## orthorhombic InYTe2 (Cccm)
r²SCAN results
calculated energy gap: 0.00 eV

## Rb2AuRhF6 (Fm-3m), on the lattice of Rb2AgRhF6
PBEsol+DMFT results
calculated energy gap: 1.44 eV

## tetragonal CoAg (P4/nmm), same cell size and shape as CoPt
HSE06 results
calculated energy gap: 0.00 eV

## orthorhombic Ti2Mo5Co (Pmmm), uniaxial strain ε = +1% along [100]
HSE06 results
calculated energy gap: 0.00 eV

## trigonal CdGeIn2O5 (P3m1)
MS2 results
calculated energy gap: 0.15 eV

## Ag2HgSiSeTe3 (Cm), Cm order with 67% unlike pairs
M06-2X results
calculated energy gap: 3.19 eV

## trigonal Mg2SiS4 (P-3m1), uniaxial strain ε = +1% along [11-20]
PBE0 results
calculated energy gap: 4.07 eV

## Cu2ZnGeS2Te2 (C2), +2.4% biaxial strain in the (001) plane, other dimensions held
HLE17 results
calculated energy gap: 0.51 eV

## Ga8P7Sb (I-42m)
r²SCAN results
calculated energy gap: 1.50 eV

## Zr2Ti2Ru3N7 (R3m), -1.5% biaxial strain in the (0001) plane
PBEsol results
calculated energy gap: 0.00 eV

## trigonal Li2MgNi3H9 (P-3m1), (0001) plane strained biaxially by +3%
N12-SX results
calculated energy gap: 0.00 eV

## orthorhombic WMoSe4 (Cmm2)
HSE06 results
calculated energy gap: 1.52 eV
experiment: Mo0.5W0.5Se2 (monolayer, P63/mmc): optical gap 1.57 eV (monolayer, 300 K, photoluminescence)

## trigonal Ti2CoPd2Si4 (P-3m1), uniaxial strain ε = -0.8% along [11-20]
LDA results
calculated energy gap: 0.00 eV

## cubic Cd3SbBr3 (Pm-3m)
HSE06 results
calculated energy gap: 0.00 eV

## trigonal U2N2S (P-3m1)
HSE03 results
calculated energy gap: 0.00 eV

## orthorhombic HfSn3O8 (Cmmm)
PBEsol results
calculated energy gap: 1.83 eV